LaSr2NaSe4 in P2/m, under biaxial strain of -1.5% in the (001) plane / MS1 / V/N 29 Å³/atom
IrLiTe2 in P-3m1 / LDA / V/N 21 Å³/atom
AuSr2As in R3m / LDA / V/N 30 Å³/atom
AuNiTi2 in P4mm, under biaxial strain of +1.2% in the (100) plane / MACE-MPA-0 (machine-learned potential) / V/N 15 Å³/atom
PdIr3 in R-3m / LDA / V/N 14 Å³/atom
RhRu2LaB2 in Cmmm / GGA-PBEsol / V/N 13 Å³/atom
HfWC in P31m / optPBE-vdW / V/N 14 Å³/atom
CoFeNbSi in F-43m / r2SCAN+rVV10 / V/N 12 Å³/atom
Mn2SrAs2 in P-3m1 / GGA-PBEsol (remark: not the ground state) / V/N 20 Å³/atom
Ba2BiSbO6 in R-3 / r²SCAN / V/N 16 Å³/atom [measured: volume = 15.66 Å³/atom (diffraction)]
Ta2O5 in Pmmn, -3% biaxial strain in the (001) plane / PET-OMat-S (machine-learned potential) / V/N 14 Å³/atom [measured: unstrained Ta2O5 (Pmmm): volume = 12.73 Å³/atom (diffraction)]
tetragonal PbBaO3 in I4/mcm, under biaxial strain of +1% in the (100) plane / r2SCAN+rVV10 / V/N 16 Å³/atom [measured: unstrained PbBaO3 (C2/m): volume = 15.47 Å³/atom (diffraction)]
Pd4GeSi in P4/mmm / AM05 / V/N 16 Å³/atom
Na2RbTeH in P4/mmm / MACE-MPA-0 (machine-learned potential) / V/N 26 Å³/atom
AuLaS2 in Pnnm / GGA-PBEsol / V/N 24 Å³/atom
Ga2AlInAs2Sb2 in Pm / HSE / V/N 27 Å³/atom